{"formula": "Al4BaS7", "sg": "No. 31", "case": "(210) face", "xc": "DFT-r2SCAN", "surface formation energy [J/m²]": 0.62}
{"formula": "VCaO2", "sg": "No. 166", "case": "gap: HSE06, wavelength: 589, thickness: 500", "xc": "an independent-particle absorption spectrum (r2SCAN+U, shifted to HSE06's gap)", "calculated absorption onset offset E_onset − Eg [eV]": 0.08, "n at 589 nm": 2.21, "double refraction for 589 nm light": 0.104}
{"formula": "CdLi4O3", "sg": "No. 44", "case": "(010) face", "xc": "DFT-r2SCAN", "VBM depth below vacuum [eV]": 4.09}
{"formula": "BI3", "sg": "No. 176", "case": "(30-32) face", "xc": "r2SCAN+rVV10", "surface formation energy [J/m²]": 0.13}
{"formula": "pyrite-type SiN2", "xc": "r2SCAN+rVV10", "calculated Eg [eV]": 5.75}
{"formula": "Al3Mn", "sg": "No. 136", "case": "(101) face", "xc": "DFT-r2SCAN", "surface formation energy [J/m²]": 1.47}
{"formula": "Rb2LiSbCl6", "sg": "Fm-3m", "case": "(111) surface", "xc": "DFT-r2SCAN", "VBM depth below vacuum [eV]": 5.63}
{"formula": "La3Mn2Sb3O14", "sg": "R-3m", "xc": "DFT-HSE06", "calculated smallest valence-to-conduction band separation at the same k-point [eV]": 2.57, "ρ [g cm⁻³]": 6.34, "E_hull (compound itself excluded from the hull) [meV/atom]": -22}
{"formula": "MnBa2S3", "sg": "No. 62", "xc": "r2SCAN+DMFT at 600 K with a fixed double counting, paramagnetic", "energy gap from paramagnetic DMFT [eV]": 1.9, "maximum DMFT instantaneous local moment √⟨m_z²⟩ [μB]": 4.50, "long-lived local magnetic moment (DMFT) [μB]": 4.45}
{"formula": "Ba2OTe", "sg": "No. 129", "xc": "AFQMC on the volume (with the RPA's size correction)", "AFQMC bulk modulus [GPa]": 40.2, "V0 (AFQMC) [A^3/atom]": 31.79, "volume correction ΔV/V from AFQMC [%]": -1.7, "experiment": "volume 31.49 Å³/atom (200 K, diffraction)"}
{"formula": "La2SnSe", "sg": "R-3m", "xc": "r2SCAN+rVV10", "G-modulus [GPa]": 28, "elastic modulus [GPa]": 71}
{"formula": "Ag3Sb", "sg": "No. 59", "case": "(100) face", "xc": "DFT-r2SCAN", "surface formation energy [J/m²]": 0.55}
{"formula": "NbGd3O7", "sg": "No. 63", "xc": "DFT-r2SCAN", "E_f [eV per atom]": -3.54}
{"formula": "ordered Ga0.125Al0.875N", "sg": "No. 8", "xc": "DFT-r2SCAN", "E_f [eV per atom]": -1.51}
{"formula": "Co17Hf2", "sg": "No. 166", "case": "(11-20) face", "xc": "DFT-r2SCAN", "surface formation energy [J/m²]": 2.38}
{"formula": "GaY3Te2", "sg": "No. 71", "xc": "DFT-r2SCAN", "calculated Eg [eV]": 0.00}